DFT results

Compound & Space group & Case & Theory & Remark & Result & experiment \\
\hline
BaCaHf$_2$O$_6$ & Fm$\bar{3}$m & - & LDA & - & effective mass of electrons 0.46 mₑ & - \\
GaAl2Sb2As & Cm & - & PBE+D3(BJ) & doubtful: it includes the strain energy of another functional's geometry & enthalpy of formation -0.1 eV per atom & - \\
TiWCo4 & Pmma & - & r²SCAN & - & average DOS within approximately ±0.4 eV of the Fermi level 1.045 states/eV per atom; spin polarization near the Fermi level -21.64 %; maximum local spin moment 1.649 Bohr magnetons & - \\
WS$_2$ & - & isolated sheet, uniaxial strain of -1.5% in the sheet plane, transverse to the shortest primitive vector & GGA-PBEsol & - & work function 5.7 eV & - \\
ordered Sn$_{0.25}$Si$_{0.75}$ & P$\bar{4}$m2 & - & GFN1-xTB (tight binding) & - & B$_0$ 80 GPa & - \\
In$_3$GaAl$_2$Sb$_6$ & Cm & (100) in-plane biaxial strain of +1.6% & GGA-PBEsol & - & volume 32 Å³/atom & - \\
Bi$_2$S$_2$Te & I4/mmm & at a pressure of 2 GPa & PBE+D3(BJ) & - & volume 26 Å³/atom & - \\
PtNi$_3$ & R$\bar{3}$m & spins antiparallel between neighbouring (11$\bar{2}$0) planes & GGA-PBEsol & - & net spin moment 0.0 μB/atom & Ni0.75Pt0.25 (alloy): saturation moment per atom 0.44 μB \\
Zr$_2$CP & P4/mmm & - & LDA & - & volume 15 Å³/atom & - \\
PtSe2Te2V & P3m1 & - & rev-vdW-DF2 & - & average DOS within approximately ±0.2 eV of the Fermi level 0.534 states/eV per atom; spin polarization near the Fermi level 69.15 %; maximum local spin moment 1.547 Bohr magnetons & - \\
Ta5Ge3 & I4/mcm & -1% biaxial strain in the (001) plane & GGA-PBE & - & average DOS within approximately ±0.4 eV of the Fermi level 0.380 states/eV per atom; E$_{strain}$ 4.089 meV/atom; mean in-plane stress (negative in compression) -3.843 GPa & - \\
KBiHf$_2$O$_6$ & Fm$\bar{3}$m & - & LDA & - & enthalpy of formation -2.9 eV per atom & - \\
CoNi4Cu5 & P-6m2 & - & rev-vdW-DF2 & doubtful & volume 11 Å³/atom & - \\
CoPdSi$_2$ & P2$_1$ & (001) in-plane biaxial strain of +1% & GGA-PBEsol & - & average DOS within approximately ±0.2 eV of the Fermi level 0.450 states/eV per atom & - \\
HfTi5N6 & P2/m & -2.4% biaxial strain in the (001) plane & GFN1-xTB (tight binding) & - & E$_{strain}$ 13.44 meV/atom; mean in-plane stress (negative in compression) -10.62 GPa & - \\
WMoO4 & Cm & at 4 GPa & HSE06@PBE & - & computed VBM–CBM gap 1.6 eV & - \\
η-AuSn$_4$ & Ccce & - & r²SCAN & - & enthalpy of formation 0.0 eV per atom & AuSn4 (Aea2): formation enthalpy -39.5 kJ/mol (solution calorimetry) \\
CdSnO$_2$ & P2$_1$/m & - & rev-vdW-DF2 & - & cell length a 5.107 Å; length of lattice vector b 3.550 Å; unit-cell edge length c 7.791 Å; ρ 6.296 g cm⁻³; average nearest-neighbor distance ⟨d$_{NN}$⟩ 2.140 Å; lattice angle β of the conventional cell 100.7 ° & - \\
β-PbF$_2$ & - & - & GGA-PBE & - & lowest optical phonon frequency at Γ (imaginary shown as negative) 94.13 cm-1; average high-frequency dielectric constant 3.283; static refractive index n(0) averaged over directions 1.812; birefringence n$_∥$ − n$_⊥$ relative to the optic axis 0.000 & electronic permittivity 2.9 (fluorite, approximate value), refractive index 1.7722 (at 550 nm, 293 K) \\
SrSnNbTiO$_6$ & F$\bar{4}$3m & - & GGA-PBE & - & volume 13 Å³/atom & - \\
Sc$_2$InGaO$_6$ & R3 & - & AM05 & - & effective mass of electrons 0.44 mₑ & - \\
Co$_5$Pd$_3$Si$_2$Ge$_2$ & Pmm2 & at a pressure of 1.5 GPa & CHGNet 0.3.0 (machine-learned potential) & doubtful: it relaxed to a cell whose proportions differ from the given one's by over 8% & volume 13 Å³/atom & - \\
PtSe2 & - & sheet, on the lattice of ZrSe2 & GGA-PBEsol & - & average nearest-neighbor distance ⟨d$_{NN}$⟩ 2.507 Å; thickness between the outermost atoms 2.544 Å; mean Pt-site bond distance (CN = 6) 2.507 Å & - \\
Mg$_6$Ni$_{16}$As$_7$ & Fm$\bar{3}$m & - & GGA-PBE & - & enthalpy of formation -0.4 eV per atom & - \\
ordered Sn$_{0.5}$Ge$_{0.5}$Te & R$\bar{3}$m & - & PBE0 & - & computed lowest direct band-gap energy E$_{dir}$ 1.049 eV & - \\
TlBiSe$_2$ & R$\bar{3}$m & - & r²SCAN & - & cell length a 4.278 Å; unit-cell edge length c 22.83 Å; ρ 7.866 g cm⁻³; average nearest-neighbor distance ⟨d$_{NN}$⟩ 3.047 Å & a = 4.25 Å (X-ray diffraction) \\
ordered CdSe$_{0.5}$Te$_{0.5}$ & Cm & (001) in-plane biaxial strain of -1% & bond-order (force field) & - & volume 30 Å³/atom & - \\
LuOH & Fddd & at a pressure of 9 GPa & GGA-PBE & doubtful & computed lowest direct band-gap energy E$_{dir}$ 2.568 eV & - \\
ordered Mg$_{0.5}$Cd$_{0.5}$Se & I$\bar{4}$2d & - & MACE-MPA-0 (machine-learned potential) & - & B$_0$ 42 GPa & - \\
Ag6AlSb & Pmm2 & +2% uniaxial strain along [010] & GGA-PBE & - & volume 19 Å³/atom & - \\
LaLuO3 & P-3m1 & at 1.5 GPa & PBE0@PBE & - & computed VBM–CBM gap 6.2 eV & LaLuO3 (perovskite, Pnma) at ambient pressure: optical gap 5.6 eV \\
SnSSe & - & sheet & GGA-PBEsol & doubtful & EA 5.4 eV & - \\